GGA-PBE predicts that Ta2NbC3 (0 1 0) [No. 71] (9.0 Å thick) has a surface energy per unit area of 1.54 J m⁻².
r²SCAN+rVV10 gives sulfur-site arsenic (site 1 of 2) in Sn2S2SeTe [No. 156] (doped with 25% arsenic) an electronic DOS in a window of about ±0.4 eV centered on the Fermi energy of 0.370 states/eV per atom.
r²SCAN predicts that the (100) surface of SnCO4 [I-4] (9.7 Å film) has an electron affinity of 6.23 eV.
r²SCAN+D3(BJ) predicts that BiInS3 [No. 8] has an electron effective mass of 0.83 m0.
PET-OMAD-S (machine-learned potential) predicts that Sn2PbSi3Ge6 [Cm] has a G_VRH of 28.13 GPa, an E_Hill of 72.66 GPa, a highest Γ-point phonon frequency of the simulation cell of 370.7 cm^-1 and a mixing energy relative to SnSiGe2 and PbSiGe2 in the Cm structure of 3.407 meV per atom.
LDA predicts that the (110) surface of NaYAgIn [P4mm] (7.7 Å film) has a WF of 3.14 eV.
r²SCAN gives a 2D sheet of Mo3SeS2Te3 (remark: doubtful: it includes the strain energy of another functional's geometry) an alloy formation energy referenced to the corresponding MoSTe and MoSeTe sheets of 7.488 meV per atom.
When GaAlO3 (alloy, R-3c) is measured, the band gap is 6.45 eV (film, XPS energy-loss onset). HSE predicts that a neutral Ga vacancy in GaAlO3 [R32] (40-atom cell) has a theoretical max. energy gap near EF of 3.642 eV, a theoretical HOMO-LUMO gap of 0.935 eV, a cell spin magnetic moment of 3 μ_B and a maximum local spin moment of 0.591 μ_B.
LDA predicts that SrBi2O6 (11-20) [No. 162] (8.4 Å thick) (remark: doubtful: it includes the strain energy of another functional's geometry) has a surface energy per unit area of 1.21 J m⁻².
GGA-PBEsol gives fcc Co (0 0 1) (12.1 Å thick) a magnetic moment per atom of 1.66 μB/atom.
r²SCAN gives osmium-site cobalt in ZrOs [No. 221] (doped with 25% cobalt) an electronic DOS in a window of about ±0.4 eV centered on the Fermi energy of 0.347 states/eV per atom, a spin polarization near the Fermi level of 40.19 %, a cell spin magnetic moment of 1.209 μ_B and a maximum local spin moment of 1.605 μ_B.
As measured, CuSbS2 (Pnma) has an electron affinity of 3.43 eV (XPS). HSE gives chalcostibite CuSbS2 (0 1 0) (9.6 Å thick) an electron affinity of 4.26 eV.